DFT results

Crystal, Symmetry, Case, Method, Remark, Result, experimental value
monoclinic BiSbBr, "Cm, #8", -, r²SCAN+D3(BJ), doubtful: the gap is so narrow that the bands may be inverted, hole mass (harmonic mean over directions) 0.435 m_e, -
trigonal Cd4S3Se, "P3m1, #156", -, SCAN, -, formation energy -0.7 eV per atom, -
monoclinic HfNb3Si3Ge, "Pm, #6", uniaxial strain ∥ [010]: +0.5%, PET-MAD-S 1.6 (machine-learned potential), -, volume 16 Å³ per atom, -
rhombohedral Fe2S3O12, -, -1% (0001) biaxial strain, MACE-MPA-0 (machine-learned potential), -, volume 13 Å³ per atom, unstrained Fe2S3O12 (R-3): volume = 12.77 Å³/atom (diffraction)
rutile-type CaCl2, -, at p = 1.5 GPa, r2SCAN, -, mean electron effective mass 0.87 electron masses, -
cubic Cs2HgSe, "Fm-3m, #225", -, PET-OMAD-S+D3(BJ) (machine-learned potential), without LO-TO splitting, highest zone-center phonon frequency 95 cm⁻¹, -
MoReS4, Cm, -, LDA, -, density of states within about 0.2 eV of the Fermi level 0.438 states/eV per atom, -
orthorhombic ZrSi2, "Cmcm, #63", -, vdW-DF, -, formation energy -0.5 eV per atom, formation enthalpy = -162 kJ/mol
tetragonal LiMg, "P4/mmm, #123", in the unit cell of LiBi, r2SCAN, -, elastic constant C44 23.84 GPa, -
orthorhombic Ga4PAs2Sb, "Amm2, #38", uniaxial strain ∥ [010]: +2%, PBE, -, longest distance from Sb to its first shell of neighbours 2.642 Å; mean transverse strain -0.446 %, -
phenacite-type Ge3N4, -, relaxed from P63/m, SevenNet-l3i5+D3(BJ) (machine-learned potential), -, formation energy -0.2 eV per atom, Ge3N4 (phase not stated): formation enthalpy = -15.1 kcal/mol (298 K)
rhombohedral Y2Sc3N5, "R-3m, #166", -, PET-OMAD-S (machine-learned potential), -, lowest optical phonon at the zone centre (negative if imaginary) 111.8 cm⁻¹, -
monoclinic Li3Mn3SbO8, "C2/m, #12", +1.2% (001) biaxial strain, PBEsol, -, longest distance from O to its first shell of neighbours 2.428 Å; strain normal to the (001) plane -0.575 %, -
cubic WS3, "Pm-3m, #221", +3% (001) biaxial strain, r2SCAN, doubtful, energy relative to the unstrained cell 30.64 meV/atom, -
tetragonal In2MnSnTe4, "I-42m, #121", -, PBEsol, -, volume 29 Å³ per atom, -
SnPbSi6, R3m, -, PET-MAD-S 1.6 (machine-learned potential), -, lowest optical phonon at the zone centre (negative if imaginary) 69.65 cm⁻¹, -